Simulation summary

In experiments on AlYO3 (Pnma), the longitudinal speed of sound is 8.127 km/s (isotropic value from measured K). In experiments on AlYO3 (perovskite structure, Pnma), the transverse speed of sound is 4.57 km/s (polycrystal). Within DFT (PBEsol), rhombohedral AlYO<sub>3</sub> (#155) is found to have a stiffness matrix element C33 of 229.9 GPa, a stiffness matrix element C44 of 75.82 GPa, a Hill-averaged Poisson ratio of 0.312, an aggregate compressional wave velocity V<sub>P</sub> of 7.724 km/s, a polycrystalline shear wave velocity of 4.038 km/s and a Debye temperature Θ<sub>D</sub> from the average sound velocity of 599.1 K.
Within SevenNet-l3i5 (machine-learned potential), orthorhombic Ti<sub>2</sub>SrBaO<sub>6</sub> (#38) is found to have a lowest optical-branch frequency at the BZ center (negative for an imaginary mode) of -40.58 cm⁻¹.
monoclinic SnSi<sub>5</sub>C<sub>6</sub> (#8) (-3% biaxial strain in the (001) plane) was studied in HSE06@PBE, where its computed energy band gap equals 2.10 eV.
Experiment gives CdTe (wurtzite, P63mc) at ambient pressure a = 4.57, c = 7.47 Å (298 K) and a density of 5.9 g/cm³ (300 K). wurtzite CdTe (#186) (at 1.5 GPa) was studied in DFT (PBEsol), where its a-axis lattice constant equals 4.539 angstrom, its unit cell dimension c equals 7.452 angstrom, its ρ equals 5.995 g/cm3, its mean nearest-neighbour distance equals 2.784 angstrom, its distance from cadmium to the closest atom in its first coordination shell equals 2.784 angstrom and its distance from cadmium to the furthest atom in its first coordination sphere equals 2.787 angstrom.
zinc-blende GeC (F-43m) (+1% biaxial strain in the (001) plane) was studied in revPBE+D3(BJ), where its strain energy E<sub>s</sub> equals 2.638 meV atom⁻¹ and its average in-plane stress (σ<sub>xx</sub> + σ<sub>yy</sub>)/2 (tensile > 0) equals 3.517 GPa.
cubic GaMg<sub>2</sub>K (#216) was studied in PET-MAD-S 1.6 (machine-learned potential) (remark: without LO-TO splitting), where its ω<sub>max</sub>(Γ) equals 191 cm⁻¹.
orthorhombic Nb<sub>5</sub>FeK<sub>2</sub>O<sub>15</sub> (#65) was studied in PBE+U, where its total magnetic moment per atom equals 0.22 μB/atom.
Within SevenNet-0 (machine-learned potential), cubic TiSnPb<sub>2</sub>O<sub>6</sub> (#225) is found to have a bulk modulus of 165 GPa.
tetragonal Hf<sub>2</sub>ZrBa<sub>3</sub>O<sub>9</sub> (#123) was studied in DFT (r2SCAN), where its m<sub>e</sub>* equals 0.55 m0.
In experiments on unstrained BN (hexagonal, AA' stacking, P63/mmc), the highest zone-centre phonon is 1367 cm⁻¹ (infrared spectroscopy). hexagonal BN (#187) (+2% biaxial strain in the (0001) plane) was studied in DFT (LDA) (remark: without LO-TO splitting), where its ω<sub>max</sub>(Γ) equals 1282 cm⁻¹.
Within DFT (LDA), rhombohedral BiSbSe<sub>2</sub>Te (#160) is found to have a lowest optical-branch frequency at the BZ center (negative for an imaginary mode) of 48.02 cm⁻¹.
tetragonal SnZnO<sub>2</sub> (#99) was studied in rVV10, where its m<sub>e</sub>* equals 0.34 m0.